Simulation summary

According to PBEsol+DMFT, the lutetium rhodium antimonide Lu$_2$Rh$_2$Sb (space group Immm, no. 71) has a computed energy band gap of 0.00 eV.
According to HSE06, Pb2GeSi9 (space group P3m1) has a computed energy band gap of 0.00 eV.
At the HISS+SOC level, the scandium tin oxide ScSnO$_2$ (space group R-3m, no. 166) shows a computed energy band gap of 0.00 eV.
At the r2SCAN0 level, Ga$_3$BAs$_4$ (space group R3m, no. 160) shows a computed energy band gap of 1.56 eV.
At the evGW0@PBEsol level, the cesium rubidium gold bromide Cs$_3$Rb$_3$Au$_2$Br$_4$ (space group C2/m, no. 12) shows a computed energy band gap of 5.61 eV.
According to r2SCAN, Na2AlGaSe4 (space group I-4) has a computed energy band gap of 2.85 eV.
At the HSE06 level, TiSi$_2$C$_3$ (space group P3m1, no. 156) (-3% uniaxial deformation along [0001]) shows a computed energy band gap of 2.15 eV.
At the PBE0 level, Cd$_2$SeTe (space group P-4m2, no. 115) (uniaxial ε_[001] = -2.25%, ε$_⊥$ = 0) shows a computed energy band gap of 1.83 eV.
At the AM05 level, Ba2LaNbO6 (space group C2/m) shows a computed energy band gap of 3.05 eV.
At the PBEsol level, CaZnC$_2$N$_4$ (space group R-3m, no. 166) (periodic 2/2 multilayer) shows a computed energy band gap of 2.61 eV.
According to PBEsol+DMFT, ZrTi3Te8 (space group R-3m) (-0.5% uniaxial strain along [1-100]) has a computed energy band gap of 0.00 eV.
At the HSE06 level, Cu$_2$CdHfSe$_2$Te$_2$ (space group Fmm2, no. 42) (biaxially strained by -0.5% in the (001) plane) shows a computed energy band gap of 1.57 eV.
According to LDA, CuAu-ordered CuInS$_2$ (biaxially strained by -1% in the (001) plane) has a computed energy band gap of 0.21 eV. Experiment gives unstrained CuInS2 (chalcopyrite, I-42d) a band gap of 1.53 eV (single crystal, 300 K, spectroscopic ellipsometry).
At the GAM level, HfZrTi$_2$Ta$_4$Ge$_4$ (space group Amm2, no. 38) shows a computed energy band gap of 0.00 eV.
According to HSE06, intermetallic Ta$_3$Nb$_4$ (space group I4/mmm, no. 139) (biaxially strained by +1.5% in the (110) plane) has a computed energy band gap of 0.00 eV.
According to HSE06, the calcium indium gallium oxide Ca$_6$InGaO$_2$ (space group Fm-3m, no. 225) (at 4 GPa) has a computed energy band gap of 0.00 eV.
According to HSE06, TiSe2 (space group P21/c) has a computed energy band gap of 0.54 eV. Measurements on TiSe2 (1T, normal (undistorted) phase, P-3m1) find a band gap of 0.08 eV (single crystal, ARPES).
At the PBEsol+DMFT level, intermetallic RuCo$_2$Ag (space group P3m1, no. 156) (at 9 GPa) shows a computed energy band gap of 0.00 eV.
According to evGW0@r2SCAN, Na2SrSbF (space group P4/mmm) has a computed energy band gap of 2.16 eV.
At the HSE06 level, intermetallic VCuAl (space group I4mm, no. 107) shows a computed energy band gap of 0.00 eV.
According to HSE06, PbCd$_3$Se$_2$Te$_2$ (space group Cm, no. 8) has a computed energy band gap of 1.54 eV.
At the PBEsol level, CdZn4SeTe4 (space group R3m) (+2.4% biaxial strain in the (10-10) plane, other dimensions held) shows a computed energy band gap of 0.18 eV.
According to M11, LaYCu2S4 (space group P-3m1) (-0.75% biaxial strain in the (11-20) plane) has a computed energy band gap of 7.74 eV.
At the r2SCAN+D3(BJ) level, RbKCaSnO$_4$ (space group P2/m, no. 10) shows a computed energy band gap of 2.87 eV.